compound & symmetry & system & experiment & theory & remark & result \\
\hline
TlSe & P63/mmc & - & - & r²SCAN+rVV10 & - & net magnetization 0.00 μB per atom \\
Rb2LiCrF6 & Fm-3m & - & - & r²SCAN+U & - & ρ_calc 4.20 g/cm^3; formation energy with respect to competing phases 7 meV/atom \\
La₂NiAlI (lanthanum nickel aluminum iodide) & #194 & non-spin-polarized & - & r2SCAN & - & formation energy from the elements -0.89 eV per atom \\
Cs2MnO3 & C2/m & - & - & r²SCAN+U & - & mean atomic volume 22.2 Å³/atom \\
intermetallic Sm₂Tl & #194 & - & - & PBE & - & ρ_calc 9.25 g/cm^3; formation energy with respect to competing phases 17 meV/atom; DOS(E_F) 1.26 per eV per atom \\
intermetallic RhIrPt & #156 & - & - & r2SCAN & - & formation energy from the elements -0.01 eV per atom \\
PdGa₂S₄ (palladium gallium sulfide) & #87 & - & - & HSE06 & - & theoretical band-gap energy 2.88 eV \\
Cu2V3Cl8 & R-3m & - & - & r²SCAN+rVV10 & - & mean atomic volume 20.4 Å³/atom \\
K₃Lu(O₂)₃ & #155 & - & - & HSE06 & - & mean atomic volume 32.8 Å³/atom \\
KMnCl3 & Pnma & - & ordered moment 4.6 μB (α, for Mn) & r²SCAN+U+rVV10 & - & site magnetic moment (max.) 4.47 μB; volume magnetization μ_0M 0.00 T; energy by which FM order is favored over the best competing order -34 meV per magnetic atom \\
intermetallic LuNi₄In & #216 & - & - & r2SCAN & - & bulk modulus B_0 157 GPa \\
KClO4 & P21/m & - & - & r2SCAN & - & net magnetization 0.00 μB per atom \\
TaIrSi (tantalum iridium silicide) & #216 & compare: structure & TaIrSi (Pnma): volume 14.64 Å³/atom (diffraction) & LDA & - & LDA equilibrium volume 16.80 Å³/atom; LDA formation energy -0.729 eV per atom \\
Na₂CrCl₄ (sodium chromium chloride) & #14 & - & - & r2SCAN & - & ρ_calc 2.53 g/cm^3; formation energy with respect to competing phases 6 meV/atom; E_coh 3.34 eV per atom \\
Rb₃AlC₈Cl₆ & #1 & - & - & r²SCAN+rVV10 & - & theoretical lowest direct bandgap 0.06 eV \\
Mn₂AlSbO₆ & #146 & - & - & HSE06 & - & theoretical lowest direct bandgap 3.29 eV \\
SrTcAsF & P4/nmm & - & - & r2SCAN & the magnetic order is undecided & site magnetic moment (max.) 0.71 μB; volume magnetization μ_0M 0.12 T; modulus of the electron spin polarization P(E_F) 14 %; energy by which FM order is favored over the best competing order 0.0 meV per magnetic atom \\
rhombohedral perovskite cesium triiodogermanate & - & - & - & HSE06 & - & formation energy from the elements -0.90 eV per atom \\
LiGaSe2 & Pna21 & gap: HSE06, wavelength: 589, thickness: 500 & - & r²SCAN+rVV10 with independent particles and HSE06's gap, at 589 nm & - & index of refraction at λ = 589 nm (if hν is below the direct bandgap) 2.45; optical birefringence at λ = 589 nm (provided ħω is below the direct bandgap) 0.028 \\
layered perovskite distrontium titanate & - & - & density 4.7 g/cm³ & HSE06 & - & theoretical lowest direct bandgap 3.76 eV; ρ_calc 5.05 g/cm^3; formation energy with respect to competing phases -11 meV/atom \\
Li₃NbS₄ (lithium niobium sulfide) & #121 & - & - & HSE06 & - & net magnetization 0.00 μB per atom \\
Heusler GdPd₂Bi & - & - & - & PBE & - & mean atomic volume 21.3 Å³/atom \\
V2CoB2 & Immm & - & - & r2SCAN & - & ρ_calc 6.59 g/cm^3; formation energy with respect to competing phases 95 meV/atom; E_coh 5.93 eV per atom; DOS(E_F) 0.67 per eV per atom \\
dicobalt phosphide & #38 & - & - & r²SCAN+rVV10 & - & site magnetic moment (max.) 1.48 μB; modulus of the electron spin polarization P(E_F) 0.0 % \\
LaOSe & #139 & - & - & PBE & - & mean atomic volume 22.6 Å³/atom \\
CsFe(CO₃)₂ & #147 & - & - & r2SCAN & - & ρ_calc 3.44 g/cm^3; E_coh 5.37 eV per atom \\
La₃NbSb₅ (lanthanum niobium antimonide) & #193 & - & - & r2SCAN & - & mean atomic volume 28.1 Å³/atom \\
LiOH·H₂O & #6 & - & LiOH(H2O) (C2/m): density 1.5 g/cm³ & r²SCAN+rVV10 & - & ρ_calc 1.57 g/cm^3; formation energy with respect to competing phases 20 meV/atom; E_coh 3.76 eV per atom \\
CuZn(OH)2F2 & Fdd2 & - & - & r²SCAN+rVV10 & - & current spin polarization along the optimal direction 0.0 %; largest altermagnetic splitting between spin-up and spin-down bands 0.00 eV; mean altermagnetic band splitting 0.000 eV; energy of the lowest non-altermagnetic order relative to the lowest altermagnetic order -0.3 meV per magnetic atom \\
titanium diboride & #166 & - & TiB2 (AlB2 type, P6/mmm): formation enthalpy -323.84 kJ/mol (298 K) & PBE & - & formation energy from the elements -0.68 eV per atom \\
U₃Rh₄Ge₄ (uranium rhodium germanide) & #71 & - & - & r2SCAN & - & ρ_calc 11.31 g/cm^3; formation energy with respect to competing phases 8 meV/atom; E_coh 5.60 eV per atom; DOS(E_F) 0.70 per eV per atom \\
Na₃PrS₃ (sodium praseodymium sulfide) & #167 & - & - & r2SCAN & - & formation energy from the elements -1.68 eV per atom \\